Simulation summary

Within PET-MAD-S 1.6 (machine-learned potential), MoO3 [Pna21] (+2.25% shear strain between [001] and [010]) is found to have a strain energy per atom of 1.191 meV per atom and a shearing stress of 1.236 GPa.
Within AM05, ZnGa2Se4 [Ama2] (-1% biaxial strain parallel to (001)) is found to have a calculated minimum vertical band gap of 0.974 eV. In experiments on unstrained ZnGa2Se4 (defective stannite, I-42m), the band gap is 2.32 eV (single crystal, 298 K, optical absorption).